We ran DFT (PBEsol) on Cd1 O2 Zn1 in P3m1 (uniaxially strained by +1% along [1-100]) and found that its V/N is 14 A^3/atom. We ran DFT (PBEsol) on Ga2 Mg3 N8 P2 Zn1 in P1 and found that its reciprocal of the direction-averaged inverse hole effective mass is 1.296 m0. When β-Cr2N (uniaxially strained by -0.8% along [0001]) is calculated with DFT (PBEsol), the D(E) averaged from about 0.2 eV below to about 0.2 eV above EF is 1.015 states/eV per atom, the total energy per atom referenced to zero strain is 0.469 meV per atom and the tension-positive uniaxial stress is -2.052 GPa. When Al3 Ni1 Pt2 in P-4m2 is calculated with LAK (remark: doubtful: it includes the strain energy of another functional's geometry), the heat of formation is -0.7 eV per atom. We ran DFT (PBEsol) on LaCdPS in R-3m (+3.6% shear strain between [0001] and [1-100]) and found that its average electron effective mass is 0.19 m0. When tetragonal Cr2B ((001)-plane biaxial strain: -1%) is calculated with MS-PBEl, the D(E) averaged from about 0.2 eV below to about 0.2 eV above EF is 0.709 states/eV per atom, the total energy per atom referenced to zero strain is 3.385 meV per atom and the average in-plane normal stress (+ tensile, − compressive) is -5.853 GPa. We ran r2SCAN meta-GGA on Sr4Pd8Bi3Sb in Fmm2 (+3% biaxial strain in the (010) plane) and found that its cell length a is 9.811 Å, its b is 13.95 Å, its lattice constant c is 11.76 Å, its density is 8.050 g/cc, its mean nearest-neighbour (NN) spacing is 2.825 Å and its smallest first-neighbour distance of antimony is 2.672 Å. We ran DFT (PBEsol) on Ge5 S7 Sn2 in R-3m and found that its heat of formation is -0.3 eV per atom. When TaCoNiGa in P42/mmc is calculated with HSE06 hybrid DFT, the computed VBM–CBM gap is 0.0 eV. We ran r²SCAN+D3(BJ) on C6H12N2PdS4 in P-1 ((100)-plane biaxial strain: -3%) (remark: doubtful) and found that its average electron effective mass is 7.05 m0. We ran DFT (PBEsol) on Mg2Pb3S3Se2 in Imm2 (at 6 GPa) and found that its V/N is 22 A^3/atom. When C6H14N4O4S2 in P-1 (at 0.5 GPa) is calculated with PET-OMat-S+D3(BJ) (machine-learned potential), the V/N is 10 A^3/atom. As measured, C6H14N4O4S2 (P-1) at ambient pressure has a volume of 10.85 Å³/atom (300 K, diffraction). When Hf8 Pt1 Ru3 in P4/mmm is calculated with r2SCAN meta-GGA, the elastic constant C33 is 217.2 GPa, the elastic constant C44 is 78.72 GPa, the Hill-averaged Poisson ratio is 0.294, the longitudinal sound velocity vl (polycrystalline) is 4.246 km s⁻¹, the polycrystalline transverse sound velocity is 2.295 km s⁻¹ and the Debye characteristic temperature from elastic data is 287.6 K. We ran HSE06+D3(BJ) on beta-V2O5 (uniaxially strained by +1% along [010]) and found that its computed minimum vertical band gap is 3.111 eV. Measurements on unstrained V2O5 (Pmmn) find a smallest direct gap of 2.3 eV (powder, diffuse reflectance). We ran DFT (PBEsol) on Sc2Rh4Ag2B in I4/mmm and found that its heat of formation is -0.6 eV per atom. We ran DFT-LDA on Ag4 Ba2 In1 Si3 in P-4m2 and found that its V/N is 22 A^3/atom. When As1 La4 S3 in R-3m is calculated with DFT (PBEsol), the V/N is 25 A^3/atom. When In1 Mn1 Pd2 in Fm-3m is calculated with SevenNet-l3i5 (machine-learned potential), the V/N is 17 A^3/atom. We ran MACE-MPA-0 (machine-learned potential) on YSbO4 in I41/amd and found that its elastic constant C44 is 45.66 GPa, its Hill-averaged Poisson ratio is 0.324, its longitudinal sound velocity vl (polycrystalline) is 5.980 km s⁻¹, its polycrystalline transverse sound velocity is 3.051 km s⁻¹ and its Debye characteristic temperature from elastic data is 411.1 K. We ran DFT-LDA on Hf1 Se6 Ti2 in P-31m (P-31m-ordered, unlike-pair fraction 33%) (remark: doubtful: it includes the strain energy of another functional's geometry) and found that its configurational energy relative to the ordered P-31m structure containing 67% unlike pairs is 3.475 meV per atom. We ran LAK on Cr6PdGa in Pm-3 and found that its D(E) averaged from about 0.2 eV below to about 0.2 eV above EF is 0.946 states/eV per atom. We ran revTPSS on Ni1 Os1 Sc2 in P4/mmm and found that its Fermi-surface average of vF is 4.705 10⁵ m/s. We ran DFT (PBEsol) on Al1 Ga1 N1 Sb1 in Pmc21 and found that its V/N is 18 A^3/atom. We ran DFT (PBEsol) on CrFe3 in P63/mmc and found that its net magnetization is 0.2 Bohr magnetons per atom. We ran SevenNet-0 (machine-learned potential) on Al1 Ga2 Ir2 Ni1 Ti3 in Amm2 (remark: without LO-TO splitting) and found that its highest phonon wavenumber at q = 0 (without LO–TO splitting) is 275 cm-1. When Ag1 Cu1 Pd1 Sn1 in Pmmm is calculated with SG4, the D(E) averaged from about 0.2 eV below to about 0.2 eV above EF is 0.366 states/eV per atom and the Fermi-surface average of vF is 8.812 10⁵ m/s. When S5 Te3 V2 W2 in Pm ((100)-plane biaxial strain: -1.5%) is calculated with rev-vdW-DF2, the V/N is 20 A^3/atom. We ran GW (G0W0 from HSE06) on Al3 As3 In1 N1 in Pmm2 and found that its computed VBM–CBM gap is 1.3 eV. We ran HSE06 hybrid DFT on Bi2 Cl1 La1 O4 in P4/mmm ((001)-plane biaxial strain: +1%) and found that its computed VBM–CBM gap is 2.1 eV. Experimentally, unstrained Bi2 Cl1 La1 O4 (P21/c) has a band gap of 2.79 eV (powder, optical absorption edge). We ran CAM-B3LYP on O7 S1 Sn4 in R3 and found that its computed VBM–CBM gap is 4.3 eV. When UCo2Ge2 in I4/mmm (+2.4% biaxial strain in the (001) plane, other dimensions held) is calculated with DFT (PBEsol), the net magnetization is 0.6 Bohr magnetons per atom. When La2LuScGa4 in P4/mmm is calculated with DFT (PBEsol), the V/N is 22 A^3/atom.